Simulation summary

Zr₂N₂Se [P6₃/mmc], at 4 GPa / DFT (LDA) / minimum optical phonon frequency ω_min at the Γ point (imaginary modes negative): 81.99 cm^-1
Sn₄PtIr [P4/mmm] / SG4 / second-order elastic constant C44: 42.32 GPa / ν (Hill average): 0.353 / aggregate compressional wave velocity V_P: 4.013 km s⁻¹ / aggregate shear-wave velocity V_S: 1.913 km s⁻¹ / θ_D^el: 229.9 K
AlGa₃Sb₄ [Pm] / optB88-vdW / calculated VBM–CBM gap: 0.0 eV
AgAuCd₂ [Fm3̄m] / DFT (r2SCAN) / E_f: -0.2 eV per atom
Au3ZnGa2 [P4/mmm], on the lattice of Ir3ZnGa2 / N12 / electronic density of states near the Fermi level (within about 0.2 eV): 0.207 states/eV per atom
zinc hexafluorostannate (ZnSnF₆) [R3̄] / N12-SX / calculated VBM–CBM gap: 6.0 eV
strontium monoselenide (SrSe) [R3m] / DFT-PBEsol (remark: without LO-TO splitting) / highest Γ-point phonon frequency: 175 cm^-1
AlTl₂LiF₆ [Fm3̄m] / hybrid DFT (HSE06) / calculated VBM–CBM gap: 5.6 eV
SnTi₃O₈ [C222] / DFT-PBEsol / volume: 12 Å³ per atom
Ag₂SrSe₂ [I4/mmm] / DFT (r2SCAN) / volume: 24 Å³ per atom
chalcopyrite ZnGeAs2 [I-42d], +3.6% biaxial strain in the (110) plane / PET-OMat-S (machine-learned potential) / minimum optical phonon frequency ω_min at the Γ point (imaginary modes negative): 72.19 cm^-1
AlCuSTe [I2₁2₁2₁] / hybrid DFT (HSE06) / calculated minimum direct band gap: 1.774 eV
Ag₂GeS₂Te [Cmc2₁], +4.5% shear strain between [010] and [001] / PET-MAD-S 1.6 (machine-learned potential) (remark: without LO-TO splitting) / highest Γ-point phonon frequency: 377 cm^-1
Pt₂Ti₂GeSi [P4̄m2], +2.4% biaxial strain in the (001) plane / hybrid DFT (HSE06) / calculated VBM–CBM gap: 1.5 eV
InKSiGeO₆ [C2] / hybrid DFT (HSE06) / mixing energy relative to KInGe₂O₆ and KInSi₂O₆ in the C2/c structure: 3.465 meV/atom
lanthanum scandium oxide (LaScO₃) [Imma] / QSGW / calculated minimum direct band gap: 6.747 eV; vs experiment: LaScO3 (Pnma): band gap = 6.0 eV (onset of optical conductivity)